trigonal PtTe2(10-10) surface (P-3m1) (slab thickness = 7.0 Å) was studied in DFT (PBEsol), where its E_vac − EF equals 4.87 eV. When PtTe2 (1T, P-3m1) is measured, the work function is 4.65 eV (single crystal, (001) face, ultraviolet photoelectron spectroscopy).

Zinc at the iridium position (next to 2 Ir, 2 Ni and 6 Si) in monoclinic Ir2PtNiSi4 (Pm) (site fraction 1/8) was studied in DFT (LDA) (remark: doubtful: it includes the strain energy of another functional's geometry), where its ΔE_sub equals 1.96 eV.

Within PBE+D3(BJ), orthorhombic NaGaBr4 (Cmcm) is found to have an enthalpy of formation of -1.28 eV/atom.

Within DFT (PBE), Ga substituting for Zn in ZnAl2 (P-3m1) (under -3% of biaxial strain in the (0001) plane ({111} on the underlying cubic axes), 1 in 9) is found to have a length of lattice vector a of 2.741 Å, a lattice parameter c of 7.154 Å, a mean dopant-site bond length (CN = 12) of 2.817 Å and a per-atom volume change ΔV/V0 of -0.240 %.

Within SevenNet-l3i5+D3(BJ) (machine-learned potential), wurtzite InSb(10-10) surface (slab thickness = 3.9 Å) is found to have a surface formation energy of 0.42 J/m².

A neutral Mo vacancy (site 1 of 2) in WMo2S6 (Cm) (27-atom cell) was studied in PBE+D3(BJ), where its computed largest eigenvalue gap in the neighborhood of the Fermi level equals 0.627 eV and its computed E_gap (HOMO-LUMO) equals 0.000 eV.

Within DFT (PBEsol), rhombohedral ordered AlP0.5As0.5 (R3m) is found to have an aggregate shear-wave velocity VS of 3.720 km s⁻¹ and a θD from elastic constants of 442.0 K.

Within MACE-MPA-0 (machine-learned potential), monoclinic FeCoNi (C2/m) is found to have a min. optical phonon freq. at Γ (imag. as negative) of 98.98 cm⁻¹.

Within DFT (PBEsol), a neutral indium interstitial in B1 InN (32-atom simulation cell, N-rich chemical potentials) (remark: doubtful) is found to have an E_f of 7.89 eV.

A neutral oxygen-site vacancy (next to 1 Nb and 1 Ti) in tetragonal Sr2NbTiO6 (P4/mmm) (supercell size: 30 atoms) was studied in DFT (r2SCAN), where its density of states within about 0.4 eV of the Fermi energy equals 0.289 states/eV per atom.

Nitrogen at the oxygen position (next to 1 In and 3 Zn) in rhombohedral MgZn2In2O6 (R3m) (N doping level: 16.7%) was studied in BLYP+D3, where its computed largest eigenvalue gap in the neighborhood of the Fermi level equals 0.386 eV and its computed E_gap (HOMO-LUMO) equals 0.000 eV.

tetragonal ordered In0.2Ga0.8As0.2P0.8 (I-4) was studied in DFT (PBEsol), where its cell volume per atom equals 21.6 Å3/atom.

Within DFT (r2SCAN), cubic Mg2AlTaO6 (Fm-3m) is found to have an electron effective mass of 0.34 m₀.

Within DFT (LDA), the (110) surface of NiMg (Pm-3m) (8.5 Å film) is found to have a density of states within about 0.2 eV of the Fermi energy of 0.498 states/eV per atom.

hexagonal MgTe(10-10) surface (P6_3mc) (slab thickness = 11.8 Å) was studied in PET-OMat-S (machine-learned potential), where its surface formation energy equals 0.37 J/m².

A sheet of In5GaTe6 was studied in AM05, where its ionization potential (IP) equals 5.23 eV.

tetragonal TiVN2(110) surface (P4/mmm) (slab thickness = 10.3 Å) was studied in DFT (PBEsol), where its surface formation energy equals 1.30 J/m².

cubic Ca2OsH6 (Fm-3m) was studied in DFT (PBE), where its computed energy band gap equals 2.69 eV.

Lanthanum at the strontium position in tetragonal SrAl4 (I4/mmm) (site fraction 1/5) was studied in PW91, where its density of states within about 0.4 eV of the Fermi energy equals 0.330 states/eV per atom.

Within DFT (LDA), a sheet of Ge4H is found to have an EA of 4.28 eV.

Within PBEsol+D3(BJ), orthorhombic ordered CdSe0.5Te0.5(100) surface (Pmn2_1) (slab thickness = 8.9 Å) is found to have a computed lowest direct band-gap energy E_dir of 1.757 eV.

Aluminum at the silicon position in fluorite-type CoSi2 (Fm-3m) (site fraction 1/16) was studied in DFT (PBEsol), where its ΔE_sub equals 0.35 eV.

Within DFT (PBEsol), Br substituting for Se (site 2 of 2) in NaPt2Se3 (P63mc) (1 in 12) is found to have a length of lattice vector a of 7.440 Å, a lattice parameter c of 11.28 Å, a mean dopant-site bond length (CN = 3) of 2.651 Å and a per-atom volume change ΔV/V0 of 0.433 %.

Within HSE06@PBE, α-quartz SiO2(0001) surface (slab thickness = 5.5 Å) is found to have an EA of 4.36 eV. Measurements on SiO2 (phase not stated) find an electron affinity of 0.9 eV.

Within DFT (r2SCAN), Si substituting for Sb (3-fold site) in a sheet of Bi2Sb2SeTe2S3 (25% Si) is found to have an ionization potential (IP) of 5.26 eV.

Within hybrid DFT (HSE06), a nanosheet of monoclinic ordered Hf0.75Zr0.25SSe (Pm) (number of layers: 2) is found to have a computed lowest direct band-gap energy E_dir of 1.375 eV.

W2SeTe3 (Pm) was studied in optB88-vdW, where its cell volume per atom equals 26.4 Å3/atom.

BCT-ZnO(100) surface (slab thickness = 11.1 Å) was studied in rigid-ion Morse (force field), where its surface formation energy equals 0.96 J/m².

Within DFT (PBEsol), a neutral silver-site vacancy (site 2 of 2) in tetragonal ordered AgGa0.5Al0.5Se2 (I-4) (supercell size: 32 atoms) is found to have an average outward displacement of the defect's nearest neighbors of -0.196 Å and a largest displacement magnitude among host-lattice atoms of 0.218 Å.

Within PBE+D3(BJ), a sheet of W4As3Te2I3 (Pm) (1 layer) is found to have a density of states within about 0.2 eV of the Fermi energy of 0.457 states/eV per atom.

The (010) surface of PtNiGeSi (P21/m) (7.2 Å film) was studied in DFT (PBE), where its average nearest-neighbor distance ⟨dNN⟩ equals 2.333 Å, its slab thickness d between the centres of the outermost atoms equals 5.708 Å and its shortest interatomic distance equals 2.263 Å.

Within HSE06@PBE, a nanosheet of orthorhombic ordered W0.5Mo0.5Se1.5Te0.5 (Pmc2_1) (number of layers: 1) (remark: doubtful) is found to have an EA of 3.51 eV.